Simulation summary

## ordered WGe₀.₅Si₁.₅ in P4mm
DFT-PBE results
volume: 14.1 Å³/atom

## MgO in Fm-3m
PET-OMAD-S (machine-learned potential) results
volume: 9.4 Å³/atom
experiment: volume = 9.34 Å³/atom (296 K, diffraction)

## Cs₂KLa₃S₆ in C2/m
DFT-PBEsol results
volume: 30.7 Å³/atom

## cubic BP, at p = 4 GPa
DFT (LDA) results
volume: 11.0 Å³/atom
experiment: BP (F-43m) at ambient pressure: volume = 11.77 Å³/atom (diffraction)